DFT results

Crystal & Symmetry & Theory & Result & measured \\
\hline
Zr2CoCu & Fm-3m & r2SCAN & Zr 4d partial density of states at the Fermi level per eV per Zr atom 0.89; Co 3d partial density of states at the Fermi level per eV per Co atom 0.23; Cu 3d partial density of states at the Fermi level per eV per Cu atom 0.13 & - \\
Er2RuIn & P4/mmm & r2SCAN & V/N 22.3 Å3/atom & volume 22.33 Å³/atom (293 K, diffraction) \\
Al2 V3 W3 & R32 & r2SCAN & theoretical band gap including spin-orbit coupling 0.00 eV & - \\
Pd1 Zn2 & Cmm2 & r2SCAN & density of states at the Fermi level 0.17 per eV per atom & - \\
Hf1 Mn1 N2 & I41/amd & r2SCAN & absorptive part of the interband relative permittivity at 3 eV 3.7; absorptive part of the interband relative permittivity at 5 eV 6.3 & - \\
Ti4InGe7 & I-4m2 & r2SCAN & real part of the dielectric constant at a wavelength of 633 nm 10; imaginary relative permittivity (2nk) at 633 nm 30 & - \\
Bi4 O19 Ru6 & P1 & r2SCAN shifted to the HSE06 gap & n (λ = 589 nm, E at 47° to a) 2.56; refractive index n for 589 nm light polarised at 29° to the c axis 2.74; principal refractive index at 589 nm approximately along b* 2.75 & - \\
C1 Fe2 Ga2 Y2 & C2/m & r2SCAN & centroid of the occupied Ga 4p PDOS (EF = 0) -2.34 eV; number of electrons in occupied 2p states per C atom 3.4; centroid of the occupied C 2p PDOS (EF = 0) -3.27 eV & - \\